{"formula": "Ba3Gd2O7", "sg": "C2/m", "xc": "r²SCAN", "formation energy from the elements [eV/atom]": -2.96}
{"formula": "Ga3Co2Mn", "sg": "P4/mmm", "xc": "r2SCAN, from the optical spectrum", "intraband plasma energy ħω_p [eV]": 3.40}
{"formula": "MAB phase Mn2AlB2", "sg": "Cmmm", "xc": "time-dependent LDA", "main EELS peak energy (TDDFT) [eV]": 22.8}
{"formula": "Ga3In2As3S3", "sg": "Pmm2", "xc": "r²SCAN", "formation energy from the elements [eV/atom]": -0.57}
{"formula": "ZnMg2N2", "sg": "I4/mmm", "xc": "HSE06", "κ_lat (a axis, 300 K, HSE06 BTE) [W/m·K]": 15.20, "HSE06-BTE κ_l ∥ b at 300 K [W/m·K]": 15.20, "κ_L,c (300 K, BTE, HSE06) [W/m·K]": 19.04, "MFP below which phonons contribute 50% of κ_lat at 300 K (HSE06, BTE) [nm]": 32.6, "average isotopically pure lattice thermal conductivity at 300 K (BTE, HSE06) [W/m·K]": 17.62, "relative contribution of four-phonon processes to the scattering of heat-carrying modes at 300 K, from the Boltzmann transport equation with HSE06 [%]": 6.0}
{"formula": "Ti3GeO8", "sg": "Amm2", "xc": "r2SCANh", "computed band gap [eV]": 2.96}
{"formula": "Co2FeB", "sg": "Pnma", "xc": "phonons alone in PBEsol, with the spins held in order, at 300 K", "phonon-limited electron mean free path at 300 K [nm]": 7.5, "phonon contribution to the electrical resistivity at 300 K [μΩ-cm]": 29.70}
{"formula": "Cu2MoO5", "sg": "C2/m", "xc": "r2SCANh", "computed E_g (direct) [eV]": 2.47, "computed band-gap energy (incl. SOC) [eV]": 2.38, "calculated density [g/cm3]": 4.73, "decomposition energy (negative if stable) [meV per atom]": 25}
{"formula": "Ca3V2O8", "sg": "Cmce", "xc": "r2SCAN0, of the electrons alone, at long wavelengths", "optical anisotropy Δn": 0.004, "RI": 1.783, "experiment": "Ca3V2O8 (R3c): refractive index = 1.89 (single crystal, about 2% Nd)"}
{"formula": "Ti4ZnN3", "sg": "P63/mmc", "xc": "r2SCAN, at 300 K with vibrations", "phonon-corrected volume V at 300 K from the r2SCAN meta-GGA [Å^3/atom]": 11.34}
{"formula": "Al4RhSr", "sg": "Pmma", "xc": "r²SCAN", "degree of current spin polarization (negative when minority-spin dominated) [%]": 0.00, "smallest principal plasma frequency [eV]": 3.24, "highest Drude plasma frequency along any direction [eV]": 4.54, "ρλ product [10⁻¹⁶ Ω m²]": 21.5, "minimum ρλ over the transport axes [10⁻¹⁶ Ω m²]": 17.1, "product of bulk resistivity and mean free path along the least favourable axis [10⁻¹⁶ Ω m²]": 29.7}
{"formula": "IrMnCl6", "sg": "C2", "xc": "r²SCAN", "TD-DFT optical penetration depth δ_p at λ = 30.4 nm [nm]": 75.4, "TD-DFT optical penetration depth δ_p at λ = 58.4 nm [nm]": 9.3, "30.4 nm reflectivity calculated with time-dependent DFT [%]": 0.40, "58.4 nm reflectivity calculated with time-dependent DFT [%]": 11.7}
{"formula": "monoclinic indium germanate", "xc": "strained cells' levels (r2SCAN, without spin-orbit coupling)", "deformation potential Ξ of the conduction band [eV]": 7.2}
{"formula": "Be3CdTe4", "sg": "P-43m", "xc": "r²SCAN", "K_0 [GPa]": 53}
{"formula": "Sn4SbTe7", "sg": "P-3m1", "xc": "the bands' velocities (r2SCAN, with PBEsol's spin-orbit correction)", "unscreened plasma frequency (r2SCAN, spin-orbit corrected where applicable) [eV]": 2.24}
{"formula": "(112)-oriented Cu2Ag2O3 surface", "sg": "I41/amd", "xc": "r²SCAN", "surface energy [J/m²]": 0.94}
{"formula": "VSrS3", "sg": "Cmc21", "xc": "r²SCAN", "remark": "the magnetic order is undecided", "maximum on-site magnetic moment [μB]": 0.91, "magnetic polarization J [T]": 0.10, "energy advantage of parallel spin alignment over the best alternative arrangement [meV per magnetic atom]": 0.0}
{"formula": "KCdAs", "sg": "P4/nmm", "case": "(001) surface", "xc": "r²SCAN", "surface energy [J/m²]": 0.16}
{"formula": "Zn4Pt2Y", "sg": "I4/mmm", "xc": "r²SCAN", "calculated density [g/cm3]": 10.99, "decomposition energy (negative if stable) [meV per atom]": 122, "atomisation energy per atom [eV/atom]": 3.65, "DOS at the Fermi level [per eV per atom]": 0.28}
{"formula": "CaCo2Si2", "sg": "I4/mmm", "xc": "phonons alone in PBEsol, at 300 K", "electron MFP at 300 K [nm]": 13.5}
{"formula": "Co6Si2B", "sg": "P-62m", "xc": "r²SCAN", "K_0 [GPa]": 230}
{"formula": "Pt5CaSi2", "sg": "I4/mmm", "xc": "r²SCAN", "volume [Å^3/atom]": 15.5}
{"formula": "Cs2Ga6Ge3Te14", "sg": "P-3m1", "xc": "r2SCAN+rVV10", "computed band gap [eV]": 0.65}
{"formula": "WC-type molybdenum mononitride", "sg": "P-6m2", "xc": "r²SCAN", "shear elastic modulus [GPa]": 180.1, "Young's modulus of elasticity [GPa]": 465, "experiment": "MoN (P63mc): shear modulus = 190 GPa (ultrasonic sound velocities)"}